Simulation summary

* Nb2TaAl [P4/mmm]: PET-OMat-S (machine-learned potential) K0 160 GPa
* C5H5BrClN [Pca21], at 2 GPa: rVV10 cell volume per atom 11.2 Å^3/atom; vs measured: C5H5BrClN (Pca21) at ambient pressure: volume 12.89 Å³/atom (297 K, diffraction)
* CaRhCoP2 [I-4m2], at 8 GPa: PET-OMat-S (machine-learned potential) cell volume per atom 14.2 Å^3/atom
* TiFePd2 [I4/mmm]: PET-OMat-S (machine-learned potential) (remark: without LO-TO splitting) highest phonon wavenumber at q = 0 (without LO–TO splitting) 222 cm⁻¹
* CdCr2VO6 [R3]: SevenNet-0 (machine-learned potential) (remark: without LO-TO splitting) highest phonon wavenumber at q = 0 (without LO–TO splitting) 603 cm⁻¹
* MnFeCo3Ni3 [Cccm], -2% biaxial strain in the (001) plane: DFT (PBEsol) cell volume per atom 10.4 Å^3/atom
* BiCN2F [Cmcm]: MS1 (remark: doubtful: it includes the strain energy of another functional's geometry) formation energy from the elements -0.36 eV/atom
* L10 MnGa [P4/mmm], +3% uniaxial strain along [110], other dimensions held: DFT (PBEsol) (remark: not the ground state) magnetic moment 0.00 Bohr magnetons per atom
* MoRu2Ni [P4/mmm], +1.6% uniaxial strain along [100]: SevenNet-l3i5 (machine-learned potential) E(ε) − E(0) 2.111 meV atom⁻¹, uniaxial stress (tension positive) 3.123 GPa
* CaAg2 [P6/mmm]: PBEsol+D3(BJ) (remark: doubtful: it relaxed to a cell whose proportions differ from the given one's by over 8%) cell volume per atom 20.6 Å^3/atom; vs measured: CaAg2 (Imma): volume 23.05 Å³/atom (diffraction)
* Cs2LiAlH6 [Fm-3m]: hybrid DFT (HSE06) computed band gap Eg 3.12 eV
* carbon oxysulfide [R3m], at 1 GPa: DFT (LDA) frequency of the lowest Γ-point optical mode (negative values denote imaginary frequencies) 137.7 cm⁻¹
* brownmillerite Sr2In2O5 [Ima2]: DFT (PBEsol) computed band gap Eg 0.98 eV
* Fe2CuAlC [P4/mmm]: PBEsol+DMFT largest lasting magnetic moment of any d shell in the paramagnetic regime 0.653 μ_B, largest instantaneous d-shell magnetic moment 1.811 μ_B, quasiparticle mass enhancement 2.037
* Ca2LaYIn4Si4 [C2/m]: DFT (PBEsol) ΘD (elastic) 296.8 K
* HfGeTe4 [Cmc21], at 1.5 GPa: hybrid DFT (HSE06) computed band gap Eg 0.67 eV; vs measured: HfGeTe4 (Cmc21) at ambient pressure: band gap 0.6 eV (UV-vis-NIR absorption)
* rhombohedral LaAlO3 [R-3c]: MGGAC harmonic mean of the directional hole effective masses 1.644 m₀
* Hf3TiSe8 [R-3m], at 1.5 GPa: r2SCAN+D3(BJ) cell parameter a 7.348 angstrom, cell parameter along the c axis 18.41 angstrom, density 7.032 g/cc, mean distance to the closest neighbouring atom 2.602 angstrom, shortest center-to-vertex distance in the Hf coordination polyhedron 2.641 angstrom, first-shell Hf bond distance (max.) 2.644 angstrom
* AlIn3N4 [Amm2]: DFT (PBEsol) cell volume per atom 14.7 Å^3/atom
* TiAg [P4/mmm]: hybrid DFT (HSE06) (remark: doubtful: it includes the strain energy of another functional's geometry) energy relative to the ordered R-3m structure -53.97 meV atom⁻¹
* Ge6O [P-31m]: DFT (r2SCAN) density 6.184 g/cc, mean distance to the closest neighbouring atom 2.355 angstrom, cell parameter a 5.392 angstrom, cell parameter along the c axis 4.817 angstrom, avg. 1NN shell distance (Ge site) 2.355 angstrom
* TiNb2Ga3 [Cmmm]: DFT (r2SCAN) DOS within ~0.2 eV of EF 0.413 states/eV per atom, VRH shear modulus G 58.57 GPa, isotropic Young's modulus in the Voigt–Reuss–Hill (VRH) scheme 155.3 GPa, polycrystalline Poisson's ratio ν (Hill average) 0.326, polycrystalline longitudinal sound velocity 5.441 km s⁻¹, transverse sound velocity vt of the polycrystalline aggregate 2.766 km s⁻¹
* CoPtNi3Al5 [I4mm]: DFT (r2SCAN) cell parameter a 4.028 angstrom, cell parameter along the c axis 30.06 angstrom, density 7.697 g/cc, mean distance to the closest neighbouring atom 2.469 angstrom, shortest center-to-vertex distance in the Al coordination polyhedron 2.449 angstrom, first-shell Al bond distance (max.) 2.905 angstrom
* trititanium aluminide [Pm-3n], on the lattice of V3Al: HISS computed band gap Eg 0.00 eV; vs measured: unstrained Ti3Al (P63/mmc): band gap 0 eV (metallic, no gap)
* Mo3Co4Sn2 [P-3m1]: DFT (PBEsol) cell volume per atom 14.0 Å^3/atom
* Hf2VS2Se4 [P-3m1], -1.6% uniaxial strain along [0001]: r2SCAN+rVV10 cell volume per atom 22.4 Å^3/atom
* 21H-silicon carbide [P3m1]: DFT (r2SCAN) cell volume per atom 10.3 Å^3/atom; vs measured: SiC (R3m): volume 10.36 Å³/atom (diffraction)
* Cu2ZnGeS4 [Ama2], -3% biaxial strain in the (001) plane: HLE17 (remark: doubtful: the result may owe much to the strain of another method's geometry) photon energy at which the absorption coefficient reaches 10 μm⁻¹ 2.044 eV, R at 589 nm 24.34 %, n at 589 nm 2.838, k at 589 nm 0.522, n at 193 nm 2.681, k at 193 nm 1.245; vs measured: unstrained Cu2ZnGeS4 (phase not stated): refractive index 2.65 (at 886 nm, at photon energy 1.4 eV)
* Tl2Ga2S3Se [R3m]: DFT (LDA) (remark: doubtful: the gap is so narrow that the bands may be crossed or inverted) computed direct gap Eg,dir 0.153 eV
* Hg4Ag5 [I4/mmm]: DFT (r2SCAN) density 12.65 g/cc, mean distance to the closest neighbouring atom 2.929 angstrom, cell parameter a 9.073 angstrom, cell parameter along the c axis 4.280 angstrom, average Hg-site bond length (12 nearest neighbors) 3.061 angstrom
* Sc5P4Se [Immm]: DFT (PBEsol) cell volume per atom 18.4 Å^3/atom
* Ti2Fe2Rh2GaAl [P-4m2]: r2SCAN+rVV10 (remark: doubtful: the gap is so narrow that the bands may be inverted) CBM effective mass 0.79 m₀